Computed values

Q: What does HSE06 give for a two-dimensional structure of CrIBr$_2$?
A: The computed energy gap is 2.57 eV.

Task: estimate the PBE0@PBE result for Sr2HfZrO6 in P4/mmm.
Answer: computed energy gap 6.09 eV

Task: estimate the HSE06@PBE result for the (010) surface of Si2N2O in Cmc21 (11.0 Å film).
Answer: computed energy gap 4.60 eV

Q: What does PBEsol give for the (10-11) surface plane of rhombohedral Al$_4$C$_3$ (film 11.5 angstroms in thickness)?
A: The computed energy gap is 1.41 eV.
Measurements on bulk Al4C3 (R-3m) find a band gap of 3.0 eV (approximate value).

Q: What does r2SCAN+D3(BJ) give for a two-dimensional structure of Zr$_3$Se$_2$S$_4$ in P-1 (1 monolayer)?
A: The computed energy gap is 1.26 eV.

Q: What does LDA give for the (11-20) surface plane of CdHgAsI in R3m (film 4.4 angstroms in thickness)?
A: The computed energy gap is 2.27 eV.

Task: estimate the PBE result for the (010) surface plane of NbW in Cmmm (film 13.5 angstroms in thickness).
Answer: computed energy gap 0.00 eV

Q: What does HSE06@PBE give for the (311) surface plane of antifluorite Li$_2$Te in Fm-3m (film 11.8 angstroms in thickness)?
A: The computed energy gap is 2.96 eV.

Task: estimate the PBEsol result for the (100) surface plane of AgPt$_3$Au$_2$ in C2 (film 9.3 angstroms in thickness).
Answer: computed energy gap 0.00 eV

Task: estimate the r2SCAN result for the (001) surface plane of MnNbSi$_2$ in P2$_1$ (film 14.3 angstroms in thickness).
Answer: computed energy gap 0.00 eV

Task: estimate the PBE result for the (10-10) surface plane of wurtzite BeO in P6$_3$mc (film 18.7 angstroms in thickness) (remark: doubtful).
Answer: computed energy gap 6.59 eV
In the lab, bulk BeO (wurtzite, P63mc) shows a band gap of 10.6 eV.

Q: What does HSE06 give for the (11-20) surface plane of CsCd$_4$P$_3$ in R-3m (film 10.9 angstroms in thickness)?
A: The computed energy gap is 0.80 eV.

Q: What does LDA give for a slab model of the (11-20) surface of Na$_2$HCl (~7 Å slab cut parallel to {110} of the cubic parent structure, with I occupying the outermost Cl sites)?
A: The computed energy gap is 3.14 eV.

Q: What does HSE06@PBE give for 2H-SiC in P6$_3$mc?
A: The computed energy gap is 3.22 eV.
As measured, it has a band gap of 3.2 eV (2H).

Task: estimate the PBE0+D3(BJ)-ATM result for wurtzite GaSb.
Answer: computed energy gap 1.47 eV
Experiment gives GaSb (P63mc) a band gap of 0.84 eV (nanostructure, monochromated valence EELS onset).

Task: estimate the HSE06 result for the (110) surface plane of LuNiP in F-43m (film 8.2 angstroms in thickness) (remark: doubtful: the step to a band edge, which was taken from another method's bands, may not hold here).
Answer: computed energy gap 0.25 eV